DFT results

According to M05-2X, Rb3WO3F3 (space group #146) has a computed largest energy gap near the Fermi level of 9.435 eV and a computed HOMO-LUMO gap of 9.435 eV.

At the DD-RSH-CAM level, dilithium peroxide (space group #187) shows a computed largest energy gap near the Fermi level of 7.047 eV and a computed HOMO-LUMO gap of 7.047 eV. As measured, LiO (P63/mmc) has an optical gap of 3.0 eV (powder, 295 K, UV/Vis diffuse reflectance).